Computed values

Task: estimate the AM05 result for Al3As2Sb (space group #119).
Answer: atomic volume 25 Å³/atom

Q: What does PET-OMAD-S (machine-learned potential) give for LaBiSc2O6 (space group #156) (at 2.5 GPa)?
A: The atomic volume is 13 Å³/atom.

Task: estimate the PET-OMat-S (machine-learned potential) result for T-phase BiFeO3 (remark: not the ground state).
Answer: atomic volume 14 Å³/atom
In the lab, BiFeO3 (R3c) shows a volume of 12.36 Å³/atom (296 K, diffraction).

Task: estimate the DFT-PBEsol result for Ag3Cd (space group P63/mmc) (-1.5% uniaxial strain along [0001]).
Answer: atomic volume 17 Å³/atom

Q: What does DFT (LDA) give for B4N3P (space group #44)?
A: The atomic volume is 10 Å³/atom.

Q: What does DFT-r2SCAN give for In3GaTe3Se (space group #71) (+2.4% [100] uniaxial strain)?
A: The atomic volume is 28 Å³/atom.

Q: What does PBE+U give for Cu3CoF6 (space group #14)?
A: The atomic volume is 13 Å³/atom.

Task: estimate the PBE+U result for Li2CdMnF7 (space group Imma).
Answer: atomic volume 14 Å³/atom